orthorhombic NbLa₃O₇ (space group Cmcm, No. 63), -3.6% (001) biaxial strain / DFT-PBEsol / volume per atom 14.0 Å³ per atom [experiment: unstrained NbLa3O7 (Cmcm): volume 15.01 Å³/atom (diffraction)]
zinc blende GaN, +2.4% (110) biaxial strain / DFT-PBE / energy difference ΔE with respect to the unstrained lattice 15.54 meV/atom / mean in-plane stress σ_∥ (positive = tensile) 8.416 GPa
hexagonal InLiO₂ (space group P-6m2, No. 187) / PBEsol0 / calculated E_gap 2.61 eV [experiment: InLiO2 (tetragonal, I41/amd): band gap 4.0 eV (powder, UV-vis diffuse reflectance)]
rhombohedral ZnMo₃Ta₃Ge (space group R3, No. 146), uniaxial strain ε = +0.8% along [0001] / DFT-PBE / volume per atom 16.3 Å³ per atom
orthorhombic SnO (space group Pmn2₁, No. 31), -2.4% (010) biaxial strain / rVV10 (remark: without LO-TO splitting) / maximum zone-center phonon frequency (no LO-TO splitting) 458 1/cm
monoclinic Ni₂PdCoSi₂Ge₂ (space group Pm, No. 6) / PET-OMat-S (machine-learned potential) / lowest optical phonon frequency at Γ (imaginary shown as negative) 111.3 1/cm
tetragonal Al₈PtCo₂Fe (space group P4/mmm, No. 123), under 4 GPa / DFT-PBE / volume per atom 15.4 Å³ per atom
rhombohedral perovskite RbGeI₃ / DFT-r2SCAN / directionally averaged hole effective mass (harmonic mean) 0.150 mₑ
tetragonal AlScLa₂O₆ (space group I4/m, No. 87), uniaxial strain ε = +2% along [100] / MACE-MPA-0+D3(BJ) (machine-learned potential) / energy difference ΔE with respect to the unstrained lattice 3.428 meV/atom / uniaxial stress (tension positive) 4.544 GPa
tetragonal TiTaN₂ (space group P4/mmm, No. 123) / CHGNet 0.3.0 (machine-learned potential) / volume per atom 10.2 Å³ per atom
Sb₂Te₃, two-dimensional structure / r²SCAN+D3(BJ) (remark: doubtful) / directionally averaged hole effective mass (harmonic mean) 0.425 mₑ
cubic PbNiRhMn (space group F-43m, No. 216) / RPBE / density of states within about 0.2 eV of the Fermi energy 0.863 states/eV per atom / average electron speed at the Fermi level 3.693 10⁵ m/s / spin polarisation of the electronic states near the Fermi level -35.78 % / maximum atom-resolved spin moment 4.043 μB
zinc blende CdS (space group F-43m, No. 216), +3% (111) biaxial strain, out-of-plane dimension fixed / DFT (LDA) / directionally averaged hole effective mass (harmonic mean) 0.229 mₑ [experiment: unstrained CdS (P63mc): hole mass 0.8 m_e (300 K)]
monoclinic In₄B₂As₃Sb₃ (space group C2, No. 5) / RPBE (remark: doubtful: the gap is so narrow that the bands may be crossed or inverted) / calculated smallest direct gap 0.045 eV
CaCu5-type Cu₅Sr, +4.5% (0001) biaxial strain / DFT-r2SCAN / unit cell dimension a 5.480 Å / unit-cell parameter c 3.824 Å / D_calc 6.770 g cm⁻³ / average nearest-neighbor distance 2.595 Å / shortest Cu–neighbor distance in the first coordination shell 2.481 Å / longest Cu–X distance (X = first-shell neighbor) 2.740 Å [experiment: unstrained Cu5Sr (P6/mmm): a = 5.261, c = 4.058 Å (diffraction)]
24R-SiC, shear strain of +2.4% between the [0001] and [1-100] directions / PBE+D3(BJ) / calculated E_gap 1.54 eV [experiment: unstrained SiC (24-layer polytype, R3m): band gap 2.73 eV (optical)]